Calculated properties

DFT-LDA gives the (100) face of monoclinic ScInO3 (C2/m) (5.7 Å thick film) a CBM depth below vacuum of 4.62 eV.
GGA-PBEsol gives a sulfur-for-tellurium substitution (S_Te) in rhombohedral ordered Sn0.5Ge0.5Se0.5Te0.5 (R3m) (1 out of 7) a cell parameter a of 4.138 Å, a c-axis lattice parameter of 21.27 Å, an avg. dopant–NN distance (3 neighbors) of 2.518 Å and a lattice volume change on a per-atom basis of -1.662 %.
HSE predicts that a zirconium-for-hafnium substitution (Zr_Hf) in orthorhombic HfO2 (Pbca) (Zr doping level: 12.5%) has a computed max. energy gap near EF of 5.501 eV and a computed highest occupied to lowest unoccupied eigenvalue gap of 5.501 eV. Experiment gives undoped HfO2 (P21/c) a band gap of 5.9 eV.
GGA-PBE gives monoclinic Ni2FeCo3P4 (Pm) a mean bond length at the Ni site for 4-fold coordination of 2.261 Å and a mean bond length at the Fe site for 4-fold coordination of 2.160 Å.
GGA-PBE gives an indium-for-gallium substitution (In_Ga) (14-fold site) in rhombohedral Ga4PtRhLi2 (R-3m) (+2% biaxial strain in the (0001) plane (cubic {111}), 1 in 16 substituted) a cell parameter a of 4.428 Å, a c-axis lattice parameter of 21.19 Å, an avg. dopant–NN distance (14 neighbors) of 2.914 Å and a lattice volume change on a per-atom basis of 0.738 %.
GGA-PBE predicts that the (010) face of orthorhombic MgSiSb2 (Pna2_1) (4.5 Å thick film) has an average nearest-neighbor distance of 2.588 Å, an extent of the slab's atomic coordinates along the surface normal of 3.476 Å and a smallest interatomic separation of 2.501 Å.
HSE gives a neutral phosphorus-on-aluminum antisite (P_Al) in cubic AlP (32-atom supercell) a computed max. energy gap near EF of 1.360 eV and a computed highest occupied to lowest unoccupied eigenvalue gap of 0.408 eV. In experiments on undoped AlP (F-43m), the band gap is 2.52 eV (0 K, indirect).
SCAN predicts that neutral interstitial aluminum (Al_i) in 2H-AlN (48-atom supercell) has a total magnetic moment per cell of 1 μB and a maximum spin magnetic moment on a single atom of 0.040 μB.